r²SCAN run on ordered In0.5Ga0.5As [Cm] finished: lattice parameter a = 21.67 Å, cell length b = 4.168 Å, c = 7.232 Å, ρ = 5.418 g/cm^3, average nearest-neighbor distance = 2.502 Å
GGA-PBEsol run on Sr2HgB2O6 [R-3m], -3% biaxial strain in the (0001) plane, other dimensions held (remark: doubtful) finished: hole effective mass (harmonic mean over directions) = 1.163 m₀
DFT-LDA run on M'-yttrium tantalate [P2/c], +2% biaxial strain in the (010) plane, other dimensions held finished: calculated minimum direct band gap = 4.198 eV [measured: unstrained YTaO4 (C2/c): band gap = 5.0 eV (transmittance)]
PET-OMAD-S (machine-learned potential) run on InVC2 [R3m], +4.5% biaxial strain in the (11-20) plane finished: cell volume per atom = 14.3 Å³/atom
GGA-PBE run on zinc-blende Si0.5Ge0.5, -0.75% biaxial strain in the (001) plane finished: cell volume per atom = 21.9 Å³/atom
GGA-PBE run on Be10ZnCdO12 [P1], +1% biaxial strain in the (010) plane finished: CBM effective mass = 0.57 m₀
GGA-PBEsol run on RhIrO4 [Cmmm] (remark: without LO-TO splitting) finished: highest optical phonon frequency at Γ = 751 cm⁻¹
GGA-PBE run on Ta2N [P-31m] finished: electronic DOS in a window of about ±0.2 eV centered on the Fermi energy = 0.354 states/eV per atom
rVV10 run on ordered ZnS0.5Se0.5 [P-4m2], +1.5% biaxial strain in the (001) plane finished: total energy per atom referenced to zero strain = 2.231 meV/atom, mean biaxial stress (tension positive) = 1.103 GPa
revPBE+D3(BJ) run on InAlPBi [Pmm2] finished: ΔEf = 0.03 eV/atom
GGA-PBE run on SrCaS2 [R-3m] finished: Debye temperature from elastic constants = 376.5 K
GGA-PBE run on Pb4SnSe5 [I4/mmm], +2% biaxial strain in the (001) plane (remark: doubtful: the gap is so narrow that the bands may be inverted) finished: CBM effective mass = 0.12 m₀